{"formula": "cubic yttrium oxide", "measured": "longitudinal speed of sound = 6.876 km/s (polycrystal, 99.99% dense, ultrasonic pulse-echo), transverse speed of sound = 3.712 km/s (polycrystal, 99.7% dense, ultrasonic), Debye temperature = 451 K", "xc": "r²SCAN+D3", "longitudinal velocity of sound [km s⁻¹]": 6.89, "v_T [km s⁻¹]": 3.62, "Debye temperature [K]": 490}
{"formula": "Ba4Ge3S9Cl2", "sg": "No. 173", "case": "using the r2SCAN-rVV10 relaxed structure", "measured": "band gap = 2.91 eV (hexagonal)", "xc": "G0W0 from r²SCAN, plus r²SCAN's shift by spin-orbit coupling", "calculated E_g^dir [eV]": 4.51}
{"formula": "beta-lithium gallate", "measured": "refractive index = 1.7654 (at 589 nm, greatest principal value)", "xc": "HSE06", "remark": "of the electrons alone, at long wavelengths", "refractive index": 1.73, "optical anisotropy Δn": 0.0287}
{"formula": "pyrochlore lanthanum hafnate", "measured": "La2Hf2O7 (pyrochlore, Fd-3m): optical gap = 5.55 eV (film, indirect, annealed at 950 C, transmittance Tauc plot)", "xc": "HSE06, corrected for spin-orbit coupling", "calculated E_g [eV]": 5.87}
{"formula": "cubic strontium fluoride", "measured": "formation enthalpy = -1216.3 kJ/mol (298 K)", "xc": "BLYP", "enthalpy of formation [eV atom⁻¹]": -4.09}
{"formula": "cesium tin(IV) iodide double perovskite", "case": "using the r2SCAN-rVV10 relaxed structure", "xc": "evGW0", "calculated E_g [eV]": 1.74}
{"formula": "Ba(IO3)2·H2O", "sg": "No. 15", "xc": "HSE06, corrected for spin-orbit coupling", "calculated E_g [eV]": 5.28}
{"formula": "InSmBa2Se5", "sg": "No. 36", "xc": "HSEsol", "remark": "4f levels left out", "calculated E_g^dir [eV]": 1.94}
{"formula": "orthorhombic indium vanadate", "xc": "PBE", "enthalpy of formation [eV atom⁻¹]": -2.06}
{"formula": "molybdenum pentafluoride (MoF5)", "sg": "No. 12", "xc": "vdW-DF3-opt2", "spin magnetic moment of Mo [Bohr magnetons]": 0.43}
{"formula": "half-Heusler titanium cobalt antimonide", "xc": "PBE", "enthalpy of formation [eV atom⁻¹]": -0.65}
{"formula": "gamma′-trinickel aluminide", "sg": "No. 221", "measured": "shear modulus = 77.3 GPa (L1_2), Young's modulus = 200 GPa, Poisson's ratio = 0.3 (L1_2), C11 = 223 GPa (single crystal, 300 K), C12 = 148 GPa (quoted from Yoo)", "xc": "r²SCAN+rVV10", "aggregate shear modulus [GPa]": 105, "isotropic modulus of elasticity E [GPa]": 269, "Poisson's ratio (polycrystalline average)": 0.285, "elastic tensor component C11 [GPa]": 283, "elastic tensor component C12 [GPa]": 171, "elastic tensor component C13 [GPa]": 171}
{"formula": "rock-salt lithium chloride", "measured": "electronic permittivity = 2.78", "xc": "r²SCAN0", "ε_∞": 2.76}
{"formula": "Rb4GeP4Se12", "sg": "No. 29", "xc": "PBEsol", "enthalpy of formation [eV atom⁻¹]": -0.54}
{"formula": "V2NaO5", "sg": "No. 59", "case": "using the r2SCAN-rVV10 relaxed structure", "xc": "PBEsol+U", "remark": "on the structure from r²SCAN+rVV10, of the electrons alone, at long wavelengths", "refractive index": 2.93, "optical anisotropy Δn": 2.15}
{"formula": "ferrosilite (ferrous metasilicate)", "sg": "No. 61", "measured": "bulk modulus = 101 GPa (ferrosilite (orthopyroxene))", "xc": "PBE0, Reuss's bound, as under hydrostatic pressure", "bulk elastic modulus [GPa]": 74}
{"formula": "BiTeI", "sg": "P3m1", "measured": "formation enthalpy = -82.58 kJ/mol (298 K, EMF data of Aliev and Babanly 2008)", "xc": "BEEF-vdW", "enthalpy of formation [eV atom⁻¹]": -0.38}
{"formula": "orthorhombic gadolinium orthoferrite", "measured": "a = 5.598, b = 7.671, c = 5.352 Å (295 K, powder XRD, on the paper's own axes)", "xc": "PBEsol", "length of lattice vector a [Å]": 5.615, "length of lattice vector b [Å]": 7.566, "lattice parameter c [Å]": 5.270}
{"formula": "montebrasite (LiAlPO5H)", "xc": "BLYP", "total (electronic + ionic) dielectric constant": 7.8}
{"formula": "ferrous sulfate (FeSO4)", "sg": "No. 62", "measured": "a = 8.704, b = 6.801, c = 4.787 Å (293 K, diffraction, on the paper's own axes)", "xc": "LAK", "length of lattice vector a [Å]": 8.740, "length of lattice vector b [Å]": 6.863, "lattice parameter c [Å]": 4.804}
{"formula": "cesium arsenide (Cs3As)", "sg": "No. 185", "case": "using the r2SCAN-rVV10 relaxed structure", "xc": "G0W0 from r²SCAN", "calculated E_g^dir [eV]": 0.85}
{"formula": "cubic Heusler GaMnNi2", "measured": "a = 5.805 Å (L2_1, single crystal, X-ray diffraction)", "xc": "r²SCANh", "length of lattice vector a [Å]": 5.820}
{"formula": "full-Heusler FeCo2Si", "measured": "formation enthalpy = -154 kJ/mol (powder, 298 K, high-temperature direct synthesis calorimetry)", "xc": "vdW-DF3-opt2", "enthalpy of formation [eV atom⁻¹]": -0.34}
{"formula": "TiFe", "sg": "Pm-3m", "measured": "C11 = 310 GPa (B2 (CsCl type), ultrasonic resonance and velocity), C12 = 86 GPa (B2 (CsCl type), ultrasonic resonance and velocity)", "xc": "optB88-vdW", "aggregate shear modulus [GPa]": 95.7, "isotropic modulus of elasticity E [GPa]": 247, "Poisson's ratio (polycrystalline average)": 0.292, "elastic tensor component C11 [GPa]": 390, "elastic tensor component C12 [GPa]": 102, "elastic tensor component C13 [GPa]": 102}
{"formula": "perovskite calcium stannate", "measured": "a = 3.93 Å (perovskite, cubic perovskite cell, on the paper's own axes)", "xc": "HSEsol", "length of lattice vector a [Å]": 5.634, "length of lattice vector b [Å]": 7.823, "lattice parameter c [Å]": 5.466}
{"formula": "manganese distannide (MnSn2)", "sg": "No. 140", "xc": "revPBE", "remark": "in its own antiferromagnetic order", "magnetic moment per atom [μB/atom]": 0.00}
{"formula": "ZnCr2O4", "sg": "Fd-3m", "measured": "volume = 10.32 Å³/atom (298 K, diffraction)", "xc": "HSEsol", "V/N [Å^3/atom]": 10.0}
{"formula": "C40 NbSi2", "sg": "P6222", "measured": "volume = 14.60 Å³/atom (diffraction)", "xc": "BEEF-vdW", "V/N [Å^3/atom]": 14.7}
{"formula": "orthorhombic perovskite lanthanum gallate", "xc": "revPBE", "ε_∞": 5.07}
{"formula": "rock-salt rubidium chloride", "measured": "zone-centre LO phonon = 176 cm⁻¹ (NaCl structure, 300 K, inelastic neutron scattering)", "xc": "HSEsol", "highest vibrational frequency at Γ including longitudinal-transverse optical splitting [cm-1]": 173, "Γ-point LO phonon wavenumber [cm-1]": 173}
{"formula": "PbF2", "sg": "Fm-3m", "measured": "Debye temperature = 221.2 K (fluorite, 300 K, from elastic constants, from room-temperature elastic constants, Hill average, ultrasonic pulse)", "xc": "r²SCAN0", "Debye temperature [K]": 236}
{"formula": "cubic perovskite strontium titanate", "measured": "bulk modulus = 173.3 GPa (cubic perovskite)", "xc": "rev-vdW-DF2", "bulk elastic modulus [GPa]": 180}